Within PBEsol, FeNaCs2F6 (space group Fm-3m) (-3% (001) biaxial strain) is found to have a maximum site-projected spin moment of 4.114 μ_B, an E_strain of 7.460 meV per atom and a mean in-plane stress σ∥ (positive = tensile) of -2.356 GPa.
A sheet of CrOCl was studied in r2SCAN, where its maximum site-projected spin moment equals 2.743 μ_B.
CrYO3 (space group Pnma) (-1% (100) biaxial strain) was studied in PBEsol (remark: not the ground state), where its maximum site-projected spin moment equals 2.978 μ_B. In the lab, unstrained CrYO3 (orthorhombic perovskite, Pnma) shows an ordered moment of 2.45 μB (for Cr, 12 K, neutron powder diffraction).
Within r2SCAN, Ni2Si2O7 (space group C2/m) is found to have a maximum site-projected spin moment of 1.190 μ_B.
AgCu2CrO4 (space group C2/c) was studied in r2SCAN, where its maximum site-projected spin moment equals 1.680 μ_B.
Within PBE, Sr2MnSnO6 (space group P4/mmm) (remark: not the ground state) is found to have a maximum site-projected spin moment of 2.967 μ_B.
Within PBE, VMoNbO6 (space group Cm) is found to have a maximum site-projected spin moment of 1.817 μ_B.
Ni3CuO2F6 (space group P21/c) was studied in PBE+U, where its maximum site-projected spin moment equals 1.870 μ_B.
TaMnF6 (space group P42/mcm) was studied in r2SCAN, where its maximum site-projected spin moment equals 4.620 μ_B.
Co2PF (space group R3m) was studied in r2SCAN+rVV10, where its maximum site-projected spin moment equals 2.073 μ_B.
Within PBE, In9Fe2Rb (space group Cmmm) is found to have a maximum site-projected spin moment of 1.690 μ_B.
Within rev-vdW-DF2, MnBr2 (space group C2/m) (strained +1.5% in shear between [010] and [001]) is found to have a maximum site-projected spin moment of 4.369 μ_B, an E_strain of 0.109 meV per atom and a shearing stress of 0.090 GPa. When unstrained MnBr2 (CdI2 type, P-3m1) is measured, the ordered moment is 5 μB (for Mn).
Bi9CoZrHf4 (space group P4/n) was studied in PBE, where its maximum site-projected spin moment equals 0.000 μ_B.
VCuCl2F (space group C2/m) (at 1.5 GPa) was studied in optB88-vdW+U, where its maximum site-projected spin moment equals 2.660 μ_B.
Within revTPSS, TaVO4 (space group I41md) (+2% (001) biaxial strain) is found to have a maximum site-projected spin moment of 1.740 μ_B.
Within PBE+U, Cr3WLi2O8 (space group Cmc21) is found to have a maximum site-projected spin moment of 2.930 μ_B.